formula  symmetry  system  measured  functional  remark  formation energy [eV/atom]
Sc2Ge3Te6  R3m, no. 160  -  -  DFT-LDA  -  -0.60
Ti3N2O3  Cmc2_1, no. 36  -  -  GGA-PBEsol  -  -2.42
Nb3AlCN3  Pmm2, no. 25  -  -  GGA-PBE  -  -0.82
YGa4N5  C2/m, no. 12  -  -  GGA-PBEsol  -  -0.45
cubic zirconium oxide  Fm-3m, no. 225  -  ZrO2 (phase not stated): formation enthalpy = -3.8047 eV/atom (298 K)  rSCAN  doubtful: it includes the strain energy of another functional's geometry  -3.73
SnGe3Se4  C2/m, no. 12  -  -  GGA-PBEsol  -  -0.29
Sr2AlTaO6 (strontium aluminum tantalate)  P4/mmm, no. 123  -  -  r2SCAN meta-GGA  -  -3.35
PtPd2NiGe4  Pm, no. 6  -  -  PET-OMat-S (machine-learned potential)  -  -0.40
CdSnS2  I4/mcm, no. 140  -  -  LAK  doubtful: it includes the strain energy of another functional's geometry  -0.20
CuZn2O3  P3m1  -  -  revPBE+D3  doubtful: it includes the strain energy of another functional's geometry  -0.96
Li2TaNbP2Cl2  P-6m2, no. 187  -  -  SevenNet-0 (machine-learned potential)  -  -0.82
PdTaNbTe6  -  ultrathin sheet  -  r2SCAN meta-GGA  doubtful: it includes the strain energy of another functional's geometry  -0.38
CuSbOSe  R3m, no. 160  -  -  WC  -  -0.40
CsRbPb2Br6  P4/mmm, no. 123  -  -  GGA-PBE  -  -1.37
AuGaO2  P4mm, no. 99  -  -  MACE-MPA-0 (machine-learned potential)  doubtful: it includes the strain energy of another functional's geometry  -0.50
NaLiMnF4  P4122  -  -  PBE+U  -  -3.01
CaMg4Hf  P-6m2  -  -  LAK  doubtful: it includes the strain energy of another functional's geometry  0.12
PbSiP2  P3m1, no. 156  -  -  PET-MAD-S 1.6 (machine-learned potential)  -  -0.01
Ir2GaSb  P-6m2  -  -  PET-MAD-S 1.6 (machine-learned potential)  -  -0.24
Bi2CuSn  Pm, no. 6  -  -  GGA-PBEsol  -  0.11
GaAlAsSb  Pmm2, no. 25  -  -  SevenNet-0 (machine-learned potential)  -  -0.28
WMoRu6  P-6m2  -  -  PET-OMAD-S (machine-learned potential)  -  -0.08
PbLaScO4  I4mm, no. 107  -  -  GGA-PBE  -  -2.76
Ge13Si3  Cm  -  -  GGA-PBEsol  -  0.02
CuInS2  R3m  -  CuInS2 (I-42d): formation enthalpy = -221.7 kJ/mol  PET-MAD-S 1.6+D3(BJ) (machine-learned potential)  -  -0.63
Ba3Ca3AlBiO2  P-4m2, no. 115  -  -  GGA-PBE  -  -1.32
Al2AsSb  Cm, no. 8  Cm ordered phase, 44% dissimilar pairs  -  PBE+D3  doubtful: it includes the strain energy of another functional's geometry  -0.28
Na2VP2O8  P4bm, no. 100  -  -  PBE+U  -  -2.61
TiGeSiN4  Cm, no. 8  -  -  PET-OMat-S+D3(BJ) (machine-learned potential)  -  -0.83
SbB4As5  R3m, no. 160  -  -  SevenNet-l3i5 (machine-learned potential)  -  0.05
TiMoN  C2  -  -  GGA-PBEsol  -  -0.96
NiAuSn8  C222  -  -  r2SCAN meta-GGA  -  0.01